Computed values

## Au1 Ca2 Pd1 (Fm-3m)
r2SCAN results
ΔE_f: -0.75 eV atom⁻¹

## O6 Pb1 Si1 Te1 (P312)
HSE06 results
calculated minimum direct band gap: 4.00 eV

## Ni1 Th1 (Cmcm)
PBE results
volume: 21.7 A^3/atom
experiment: Ni1 Th1 (Pnma): volume = 21.61 Å³/atom (diffraction)

## Ac1 In1 (Pm-3m), no spin
r2SCAN+rVV10 results
ΔE_f: -0.56 eV atom⁻¹

## Me3SiN(CC(F)(F)F)2 at 375 °C
PySCF (B3LYP, small basis) results
TS energy on the oxide surface: 1.18 eV
surface reaction energy on oxide: -0.73 eV
log10 of the coated area fraction on the slower surface: -1.83

## Ni3 P4 Ru3 Sc1 (P-6)
r2SCAN results
theoretical density: 7.71 g/cm³
atomisation energy per atom: 5.38 eV atom⁻¹
electronic DOS g(E_F): 0.501 per eV per atom

## Br3 Cd1 Pb1 (P-3m1)
r2SCAN+rVV10 results
theoretical density: 5.52 g/cm³
atomisation energy per atom: 2.63 eV atom⁻¹

## ilmenite-type magnesium metastannate(0001) surface, against: InP
HSE06, with the vacuum from r2SCAN+rVV10 results
HSE06 ionization potential: 6.90 eV
electron affinity χ calculated with HSE06: 2.34 eV

## Ba2 Ni1 O3 (Immm)
r2SCAN+U results
net magnetic moment μ: 0.00 Bohr magnetons per atom

## wurtzite lanthanum nitride(0001) surface
r2SCAN+rVV10 results
remark: may be polar
surface energy: 1.02 J/m²

## Ge1 S1 Th1(0001) surface (P-3m1)
r2SCAN+rVV10 results
surface energy: 0.13 J/m²

## K8 O10 P2 (C2/m)
r2SCAN results
theoretical density: 2.47 g/cm³
ΔE vs. competing phases: 74 meV per atom
atomisation energy per atom: 4.18 eV atom⁻¹

## Si(111) surface with 2/3 ML F and 1/3 ML OH at a strain of −1%
VASP (PBE) results
energy of grafting: -0.739 eV per site
ionisation potential: 5.69 eV

## +2%-strained Pt/Ir(111) at 110 °C
RPBE harmonic vibrations results
adsorbate–substrate stretch frequency of on-top CO: 469 cm^-1

## SnS, doped with 10^20 cm⁻³ Na, grown at 400 °C with anion share 1
VASP (PBEsol) results
common logarithm of the number of holes per cubic centimeter: 20.00
log10 of the solid solubility limit in atoms/cm³: 20.31
supersaturation (μ − μ_sat): -0.117 eV

## Pd2 Pt4 Si3(001) surface (C2/m)
PET-MAD, on a structure that it relaxed and DFT didn't results
oxygen adatom adsorption energy E_ad predicted by an ML potential on its own relaxed structure: 0.48 eV
adsorption energy E_ads of CO (structure optimized and energy computed with a machine-learning interatomic potential): -1.00 eV
MLP-predicted E_ad of O minus that of CO on the MLP-relaxed structure: 1.48 eV